Computed values

## C5H10N2NiO8 (P-1), under 2 GPa
r2SCAN+rVV10 results
volume: 8.5 Å³/atom
lab value: C5H10N2NiO8 (P-1) at ambient pressure: volume = 9.37 Å³/atom (200 K, diffraction)

## Cr1 Mo2 N4 Ta1 (P-3m1)
r2SCAN+rVV10 results
volume: 9.7 Å³/atom

## Fe2P2O7 (C2/m), -0.5% uniaxial strain along [010]
DFT-r2SCAN results
volume: 10.9 Å³/atom
lab value: unstrained Fe2P2O7 (P21/c): volume = 11.11 Å³/atom (298 K, diffraction)

## Be1 Hg3 S1 Te3 (R3m)
SevenNet-0 (machine-learned potential) results
volume: 30.3 Å³/atom